| Compound | Space group | Case | measured | Functional | Result |
|---|---|---|---|---|---|
| BaPtSi | #198 | - | - | r²SCAN+rVV10 | modulus of elasticity in shear 32 GPa; Young's modulus (Y) 85 GPa |
| MnO | #31 | - | MnO (Fm-3m): ordered moment 5 μB (for Mn, neutron diffraction) | r²SCAN+U | largest atomic magnetic moment 4.00 Bohr magnetons; saturation magnetic polarisation J$_s$ 0.00 T; energy by which FM order is favored over the best competing order -158 meV per magnetic atom |
| CaNi$_3$Cu$_2$ | #191 | - | - | DFT (r2SCAN) | atomic volume 13.8 Å3/atom |
| TlBa2O3Br | P4/nmm | (001) surface, against: water | - | band alignment in DD-RSH-CAM (as a correction to r²SCAN) | height of the DD-RSH-CAM conduction band edge above the water reduction level at pH 7 -0.81 eV; DD-RSH-CAM band-edge overpotential available for oxygen evolution at pH 7 1.48 eV; limiting driving force for water splitting at pH 7 (DD-RSH-CAM) -0.81 eV |
| Cs$_2$AgTcBr$_6$ | #225 | - | - | DFT (r2SCAN) | volumetric mass density 4.99 g cm⁻³; E$_{coh}$ 2.97 eV/atom |
| K$_2$NiCoCl$_6$ | #14 | - | - | r²SCAN+U+rVV10 | magnetization M 0.00 μ_B/atom |
| Mg$_2$NCl | #166 | - | - | hybrid DFT (HSE06) | formation energy per atom -1.23 eV/atom |
| Sc$_2$Be$_{15}$Al$_2$ | #166 | - | - | DFT (PBE) | atomic volume 10.3 Å3/atom |
| LiEuAs | #194 | - | - | DFT (PBE) | atomic volume 22.1 Å3/atom |
| WAsOF$_7$ | #11 | - | - | r²SCAN+D4 | calculated band gap 4.44 eV |
| A-type Eu2O3 | P-3m1 | - | - | DFT (r2SCAN) | magnetization M 2.40 μ_B/atom |
| KCu$_2$TaSe$_4$ | #40 | - | volume 25.52 Å³/atom (diffraction) | hybrid DFT (HSE06) | atomic volume 27.2 Å3/atom |
| EuPtIn4 | Cmcm | - | - | DFT (r2SCAN) | atomic volume 23.9 Å3/atom |
| AgCrF$_6$ | #148 | - | - | r²SCAN+U | calculated band gap 0.08 eV |
| Na$_3$Li$_4$Cu$_2$Cl$_{11}$ | #2 | compare: mixture | - | RPBE against the same mixture | E$_{RPBE}$(compound) − E$_{RPBE}$(competing-phase mixture) 25 meV atom⁻¹ |
| TaRh$_3$H | #221 | - | - | DFT (r2SCAN) | formation energy per atom -0.51 eV/atom |